Li2MgI4 (P-1) was studied in DFT-HSE06, where its crystallographic density Dx equals 4.233 g/cm³, its average nearest-neighbour interatomic distance equals 2.921 Å, its a-axis lattice constant equals 8.393 Å, its unit-cell parameter b equals 8.415 Å and its unit-cell edge length c equals 8.433 Å.

TaCo2 (Fd-3m) ((001) biaxial strain, ε = +0.75%) was studied in DFT-PBEsol, where its crystallographic density Dx equals 13.43 g/cm³, its average nearest-neighbour interatomic distance equals 2.481 Å, its distance from cobalt to the closest atom in its first coordination shell equals 2.350 Å, its longest center-to-vertex distance in the Co coordination polyhedron equals 2.366 Å and its (001) out-of-plane strain equals -0.665 %. As measured, unstrained TaCo2 (α, MgZn2 type, P63/mmc) has a density of 12.73 g/cm³ (X-ray density, X-ray diffraction).

Ni2MnIn (Fm-3m) was studied in DFT-PBEsol, where its crystallographic density Dx equals 9.056 g/cm³, its average nearest-neighbour interatomic distance equals 2.576 Å, its a-axis lattice constant equals 5.950 Å and its ⟨d⟩ from the In site to its 8 NNs equals 2.576 Å. As measured, Ni2MnIn (Fm-3m) has a = 6.067 Å (L2_1 Heusler, cubic, 293 K, X-ray diffraction).

Sc2RuFeO6 (P4/mmm) was studied in DFT-r2SCAN, where its crystallographic density Dx equals 5.118 g/cm³, its average nearest-neighbour interatomic distance equals 2.059 Å, its a-axis lattice constant equals 5.416 Å, its unit-cell edge length c equals 3.792 Å and its ⟨d⟩ from the Sc site to its 12 NNs equals 2.699 Å.

Rh (rhodium metal) ((110) biaxial strain, ε = -2%) was studied in DFT-r2SCAN, where its crystallographic density Dx equals 12.80 g/cm³, its average nearest-neighbour interatomic distance equals 2.633 Å, its distance from rhodium to the closest atom in its first coordination shell equals 2.633 Å, its longest center-to-vertex distance in the Rh coordination polyhedron equals 2.724 Å and its (110) out-of-plane strain equals 1.370 %. Experiment gives unstrained Rh (Fm-3m) a density of 12.41 g/cm³ (wrought metal).

MnTa3B4 (Pmm2) was studied in DFT-r2SCAN, where its crystallographic density Dx equals 12.42 g/cm³, its average nearest-neighbour interatomic distance equals 2.100 Å, its a-axis lattice constant equals 3.103 Å, its unit-cell parameter b equals 3.250 Å, its unit-cell edge length c equals 8.501 Å and its ⟨d⟩ from the Mn site to its 7 NNs equals 2.346 Å.

Within DFT-r2SCAN, BaNi3O4 (Cmmm) (remark: not the ground state) is found to have a crystallographic density Dx of 5.361 g/cm³, an average nearest-neighbour interatomic distance of 1.977 Å, an a-axis lattice constant of 5.370 Å, a unit-cell parameter b of 10.83 Å, a unit-cell edge length c of 4.021 Å and a ⟨d⟩ from the Ni site to its 4 NNs of 1.878 Å.

Ni3Pt5Si4 (C2) was studied in DFT-r2SCAN, where its crystallographic density Dx equals 12.26 g/cm³, its average nearest-neighbour interatomic distance equals 2.359 Å, its a-axis lattice constant equals 7.737 Å, its unit-cell parameter b equals 11.37 Å, its unit-cell edge length c equals 5.467 Å and its β (conventional cell) equals 134.6 degrees.

NiAgCuAl5 (P3m1) was studied in DFT-r2SCAN, where its crystallographic density Dx equals 5.083 g/cm³, its average nearest-neighbour interatomic distance equals 2.448 Å, its a-axis lattice constant equals 4.218 Å, its unit-cell edge length c equals 7.741 Å and its ⟨d⟩ from the Ni site to its 11 NNs equals 2.612 Å.

Ni2W2S3Se5 (P3m1) was studied in r2SCAN+rVV10, where its crystallographic density Dx equals 7.111 g/cm³, its average nearest-neighbour interatomic distance equals 2.395 Å, its a-axis lattice constant equals 3.362 Å, its unit-cell edge length c equals 23.28 Å and its ⟨d⟩ from the Ni site to its 6 NNs equals 2.326 Å.

TaNi6Si (P4/mmm) was studied in DFT-r2SCAN, where its crystallographic density Dx equals 10.36 g/cm³, its average nearest-neighbour interatomic distance equals 2.474 Å, its a-axis lattice constant equals 3.582 Å, its unit-cell edge length c equals 7.012 Å and its ⟨d⟩ from the Si site to its 12 NNs equals 2.480 Å.

Ru5Ni3 (Cmmm) was studied in DFT-r2SCAN, where its crystallographic density Dx equals 11.30 g/cm³, its average nearest-neighbour interatomic distance equals 2.589 Å, its a-axis lattice constant equals 7.343 Å, its unit-cell parameter b equals 7.393 Å, its unit-cell edge length c equals 3.689 Å and its ⟨d⟩ from the Ru site to its 12 NNs equals 2.606 Å.